First-principles data

r²SCAN gives CrWB₂ [I4₁md, #109] a density of 11.42 g/cm³, a mean distance to the nearest neighbour of 2.034 Å, a mean distance from Cr to its 7 nearest neighbours of 2.259 Å and a mean distance from W to its 7 nearest neighbours of 2.289 Å. r²SCAN predicts that ordered Zr₀.₅Ti₀.₅AsTe₀.₇₅Se₀.₂₅ [C2, #5] has a density of 6.798 g/cm³, a mean distance to the nearest neighbour of 2.730 Å, a lattice constant a of 6.446 Å, a lattice constant b of 13.10 Å, a lattice constant c of 6.448 Å and a β of the conventional cell of 111.1 °. r²SCAN gives Mg4Cd3Hg3S2Se8 [Pm] a density of 5.274 g/cm³, a mean distance to the nearest neighbour of 2.584 Å, a lattice constant a of 7.363 Å, a lattice constant b of 4.263 Å, a lattice constant c of 17.55 Å and a β of the conventional cell of 97.95 °. r²SCAN predicts that MgZr2ScRu2 [I4mm] has a density of 6.677 g/cm³, a mean distance to the nearest neighbour of 2.833 Å, a lattice constant a of 4.636 Å, a lattice constant c of 21.00 Å, a mean distance from Sc to its 4 nearest neighbours of 2.813 Å and a mean distance from Zr to its 4 nearest neighbours of 2.784 Å. r²SCAN gives Ca₆HfSe₂S₆ [Fm3̄m, #225] a density of 3.396 g/cm³, a mean distance to the nearest neighbour of 2.734 Å, a lattice constant a of 11.46 Å, a mean distance from S to its 5 nearest neighbours of 2.820 Å and a mean distance from Se to its 5 nearest neighbours of 2.865 Å. r²SCAN gives LaScCo₂GeSi [Imm2, #44] a density of 6.045 g/cm³, a mean distance to the nearest neighbour of 2.492 Å, a lattice constant a of 5.461 Å, a lattice constant b of 5.484 Å, a lattice constant c of 14.77 Å and a mean distance from La to its 8 nearest neighbours of 3.071 Å. r²SCAN predicts that V₄O₂H₇F [P1, #1] has a density of 3.145 g/cm³, a mean distance to the nearest neighbour of 1.799 Å, a lattice constant a of 4.503 Å, a lattice constant b of 5.086 Å, a lattice constant c of 6.534 Å and a mean distance from F to its 2 nearest neighbours of 2.014 Å. r²SCAN predicts that V4Cr3Mo2 [Cm] has a density of 7.782 g/cm³, a mean distance to the nearest neighbour of 2.532 Å, a lattice constant a of 9.016 Å, a lattice constant b of 4.162 Å, a lattice constant c of 7.703 Å and a β of the conventional cell of 125.5 °. r²SCAN predicts that Na₃BiO₄ [I4/mmm, #139] has a density of 5.564 g/cm³, a mean distance to the nearest neighbour of 2.185 Å and a mean distance from Na to its 6 nearest neighbours of 2.410 Å. GGA-PBEsol gives U₄Sb₄BiAs₃ [I4̄2m, #121] a density of 10.81 g/cm³, a mean distance to the nearest neighbour of 2.967 Å, a lattice constant a of 5.874 Å, a lattice constant c of 16.68 Å, a mean distance from Bi to its 12 nearest neighbours of 3.222 Å and a mean distance from As to its 12 nearest neighbours of 3.208 Å. GGA-PBEsol predicts that ZnGaNS [Pmc2₁, #26] has a density of 5.039 g/cm³, a mean distance to the nearest neighbour of 2.044 Å, a lattice constant a of 3.348 Å, a lattice constant b of 6.156 Å, a lattice constant c of 5.794 Å and a mean distance from S to its 4 nearest neighbours of 2.342 Å. GGA-PBEsol gives Mn4Co3Ni [Fmm2] a density of 9.394 g/cm³, a mean distance to the nearest neighbour of 2.385 Å, a lattice constant a of 4.819 Å, a lattice constant b of 7.791 Å, a lattice constant c of 8.574 Å and a mean distance from Co to its 12 nearest neighbours of 2.424 Å. r²SCAN predicts that VW₃Ir₄ [Imm2, #44] has a density of 19.30 g/cm³, a mean distance to the nearest neighbour of 2.626 Å, a lattice constant a of 5.567 Å, a lattice constant b of 6.658 Å, a lattice constant c of 6.366 Å and a mean distance from V to its 11 nearest neighbours of 2.716 Å. GGA-PBEsol gives ordered Cd₀.₂₅Hg₀.₂₅Zn₀.₅Se₀.₁₂₅S₀.₈₇₅ [Pm, #6] a density of 5.499 g/cm³, a mean distance to the nearest neighbour of 2.379 Å, a lattice constant a of 6.890 Å, a lattice constant b of 3.978 Å, a lattice constant c of 13.32 Å and a β of the conventional cell of 99.95 °. r2SCAN+rVV10 gives Al₂Te₅ [Cmc2₁, #36] a density of 4.976 g/cm³, a mean distance to the nearest neighbour of 2.668 Å, a lattice constant a of 4.171 Å, a lattice constant b of 16.03 Å, a lattice constant c of 13.82 Å and a mean distance from Al to its 4 nearest neighbours of 2.656 Å. r²SCAN gives Sc₃Pd₂Al₃Ga [P6̄, #174] a density of 5.200 g/cm³, a mean distance to the nearest neighbour of 2.667 Å, a lattice constant c of 4.053 Å, a mean distance from Ga to its 4 nearest neighbours of 2.696 Å and a mean distance from Al to its 4 nearest neighbours of 2.604 Å. GGA-PBEsol predicts that Sr3Au2Pb4 [C2/m] has a density of 9.257 g/cm³, a mean distance to the nearest neighbour of 2.994 Å, a lattice constant a of 11.66 Å, a lattice constant b of 4.998 Å, a lattice constant c of 9.536 Å and a β of the conventional cell of 106.4 °. r²SCAN predicts that CsSrCaO6I [R3] has a density of 4.687 g/cm³, a lattice constant a of 5.936 Å, a lattice constant c of 16.84 Å, a mean distance from Sr to its 6 nearest neighbours of 2.557 Å and a mean distance from Ca to its 6 nearest neighbours of 2.419 Å. HSE gives wurtz-stannite Ag₂HgGeS₄ [Pmn2₁, #31] a density of 5.490 g/cm³, a mean distance to the nearest neighbour of 2.344 Å, a lattice constant a of 7.838 Å, a lattice constant b of 7.136 Å, a lattice constant c of 6.675 Å and a mean distance from Ge to its 4 nearest neighbours of 2.227 Å. As measured, it has a = 8.025, b = 6.868, c = 6.596 Å (on the paper's own axes). As measured, Ag2HgGeS4 (orthorhombic) has a density of 5.629 g/cm³ (X-ray density). r²SCAN gives LaGa [Cmcm, #63] a density of 6.822 g/cm³, a mean distance to the nearest neighbour of 2.956 Å, a lattice constant a of 9.248 Å, a lattice constant b of 7.653 Å, a lattice constant c of 5.741 Å and a mean distance from Ga to its 2 nearest neighbours of 2.750 Å. r²SCAN gives Zr₄Pd₂Bi₃Sb₃ [Fmm2, #42] a density of 9.252 g/cm³, a mean distance to the nearest neighbour of 2.949 Å, a lattice constant a of 8.013 Å, a lattice constant b of 8.093 Å, a lattice constant c of 17.38 Å and a mean distance from Sb to its 5 nearest neighbours of 3.027 Å. r²SCAN gives Co4V2Si3Ge [Amm2] a density of 6.384 g/cm³, a mean distance to the nearest neighbour of 2.313 Å, a lattice constant a of 5.146 Å, a lattice constant b of 5.138 Å, a lattice constant c of 9.729 Å and a mean distance from Si to its 5 nearest neighbours of 2.224 Å. r²SCAN predicts that Mg₃BeTe₄ [P4̄3m, #215] has a density of 4.003 g/cm³, a mean distance to the nearest neighbour of 2.612 Å, a lattice constant a of 6.263 Å, a mean distance from Be to its 4 nearest neighbours of 2.506 Å and a mean distance from Mg to its 4 nearest neighbours of 2.788 Å. r²SCAN predicts that ordered Sr₁.₅Ca₁.₅V₂O₇ [Cmmm, #65] has a density of 4.751 g/cm³, a mean distance to the nearest neighbour of 2.048 Å, a lattice constant a of 5.343 Å, a lattice constant b of 19.86 Å, a lattice constant c of 5.342 Å and a mean distance from Sr to its 9 nearest neighbours of 2.635 Å.